Simulation summary

PbTe (P63/mmc); r2SCAN+rVV10; V/N 42.2 Å³/atom; vs experiment: PbTe (Fm-3m): volume 33.73 Å³/atom (diffraction)
C15 TaCo₂ (Fd3̄m); r2SCAN+rVV10; V/N 12.7 Å³/atom; vs experiment: volume 12.59 Å³/atom (diffraction)
Be₃HgTe₄ (P4̄3m), -1.5% equibiaxial strain in (110); DFT (PBEsol); V/N 24.5 Å³/atom
alpha-CO (P213), at 1 GPa; vdW-DF3-opt2; V/N 17.4 Å³/atom
TaW₂Ru (Pm); DFT (r2SCAN); V/N 15.8 Å³/atom
InPt₂Si₂ (C2/m); hybrid DFT (HSE06); V/N 17.0 Å³/atom
InAl₃As₂Sb₂ (R3m); DFT (PBEsol); V/N 27.2 Å³/atom
LiIrBi₂O₆ (R3); DFT (r2SCAN); V/N 12.6 Å³/atom
InBi (P4/nmm); r2SCAN-L; V/N 31.7 Å³/atom; vs experiment: volume 29.88 Å³/atom (diffraction)
WSi (P4/nmm); r2SCAN+SOC; V/N 14.0 Å³/atom
Y₂S₃ (C2/m); hybrid DFT (HSE06); V/N 25.9 Å³/atom; vs experiment: Y2S3 (P21/m): volume 23.57 Å³/atom (293 K, diffraction)
Ti2MoC2Si (P-6m2); DFT (LDA); V/N 11.5 Å³/atom
Rb₂ZrClBr₅ (I4mm); mBEEF; V/N 35.2 Å³/atom
Li3Tl (Fm-3m), +0.5% biaxial strain in the (111) plane; DFT (PBEsol); V/N 18.0 Å³/atom; vs experiment: unstrained Li3Tl (Fm-3m): volume 18.55 Å³/atom (diffraction)
HfZn₅ (Cmmm); HSE12s; V/N 16.2 Å³/atom
Zn₃Ag₅Al₄ (Cm); DFT (PBEsol); V/N 15.5 Å³/atom